{"compound": "BaCdBiF", "space_group": "P4/nmm", "method": "HISS+SOC", "average electron effective mass [mₑ]": 0.21}
{"compound": "Cs2KRbAs6", "space_group": "Fmm2", "method": "GGA-PBEsol", "remark": "doubtful: the gap is so narrow that the bands may be inverted", "average electron effective mass [mₑ]": 0.50}
{"compound": "ZnIn2Se4 (zinc indium selenide)", "space_group": "P3m1", "method": "r2SCAN+rVV10", "average electron effective mass [mₑ]": 0.08}
{"compound": "Ra2TeF2", "space_group": "I4/mmm", "method": "GGA-PBEsol", "remark": "doubtful", "average electron effective mass [mₑ]": 0.22}
{"compound": "Mg12S10TeSe", "space_group": "C2", "method": "r²SCAN", "average electron effective mass [mₑ]": 0.30}
{"compound": "Mg2Hg4MnZnTe8", "space_group": "I-42m", "method": "r²SCAN", "average electron effective mass [mₑ]": 0.07}
{"compound": "CaMgC3", "space_group": "Pmn21", "method": "LDA", "average electron effective mass [mₑ]": 0.56}
{"compound": "chalcopyrite cadmium germanium arsenide", "method": "mBJ", "average electron effective mass [mₑ]": 0.05, "experiment": "electron mass 0.02 m_e"}
{"compound": "RbKCl2F12", "space_group": "R-3", "method": "LDA", "remark": "doubtful", "average electron effective mass [mₑ]": 3.19}
{"compound": "AlIn4GaP4As2", "space_group": "Cm", "method": "r²SCAN", "average electron effective mass [mₑ]": 0.09}
{"compound": "Sn2PtS6", "space_group": "C2/m", "system": "2D form, layer number N = 1", "method": "r2SCAN+D3(BJ)", "average electron effective mass [mₑ]": 0.75}
{"compound": "CsZn2BO3Cl2", "space_group": "R32", "method": "GGA-PBEsol", "average electron effective mass [mₑ]": 0.48}
{"compound": "SnGeSe3", "space_group": "P21/c", "method": "HISS", "average electron effective mass [mₑ]": 0.53}
{"compound": "NiCl2 (nickel dichloride)", "space_group": "P63mc", "system": "2D form, 2-layer stack", "method": "r2SCAN+rVV10", "remark": "doubtful", "average electron effective mass [mₑ]": 1.33}
{"compound": "HfTiSnS6", "space_group": "Cm", "system": "2D form, 2-layer stack", "method": "LDA", "average electron effective mass [mₑ]": 0.57}
{"compound": "NaLiTaNbTe4", "space_group": "C2/m", "method": "r²SCAN", "remark": "doubtful", "average electron effective mass [mₑ]": 0.51}
{"compound": "KMnCl3 (potassium manganese chloride)", "space_group": "P21/m", "method": "r²SCAN", "remark": "not the ground state; doubtful", "average electron effective mass [mₑ]": 3.05}
{"compound": "FrCdP", "space_group": "P4/nmm", "method": "r2SCAN+SOC", "average electron effective mass [mₑ]": 0.11}
{"compound": "Cs3K2AgSb2", "space_group": "R-3m", "method": "r2SCAN+SOC", "average electron effective mass [mₑ]": 0.21}
{"compound": "RbTeS2", "space_group": "P1", "method": "r²SCAN", "average electron effective mass [mₑ]": 0.79}
{"compound": "BaPbO2", "space_group": "Pmc21", "method": "HSE06+D3", "remark": "doubtful", "average electron effective mass [mₑ]": 0.54}
{"compound": "Cs2RuF2IBr3", "space_group": "Fmm2", "method": "r²SCAN", "remark": "doubtful", "average electron effective mass [mₑ]": 5.92}
{"compound": "Mg3Sn5O8", "space_group": "Cmm2", "system": "2D form, 2-layer stack", "method": "rev-vdW-DF2", "average electron effective mass [mₑ]": 3.15}
{"compound": "Ba2AuN", "space_group": "R3m", "method": "PBEsol+D3(BJ)", "average electron effective mass [mₑ]": 0.22}
{"compound": "SrY2F8", "space_group": "C2", "method": "r2SCAN+SOC", "average electron effective mass [mₑ]": 1.01}
{"compound": "Ba2Pb2Hf3ZrO12", "space_group": "P-4m2", "method": "HSE06", "average electron effective mass [mₑ]": 0.37}
{"compound": "KRhSe2", "space_group": "P-3m1", "method": "LDA", "average electron effective mass [mₑ]": 0.32}
{"compound": "InAl4Sb5", "space_group": "I-4m2", "method": "HISS+SOC", "remark": "doubtful", "average electron effective mass [mₑ]": 0.30}
{"compound": "ordered MgSe0.5Te0.5", "space_group": "P4/mmm", "method": "GGA-PBEsol", "average electron effective mass [mₑ]": 0.24}
{"compound": "Rb2TeSe2", "space_group": "Cmc21", "method": "GGA-PBEsol", "average electron effective mass [mₑ]": 0.57}
{"compound": "KGeF2Cl", "space_group": "P21/m", "method": "GGA-PBEsol", "remark": "doubtful", "average electron effective mass [mₑ]": 3.21}
{"compound": "BeHgS2", "space_group": "I-42d", "method": "GGA-PBEsol", "average electron effective mass [mₑ]": 0.21}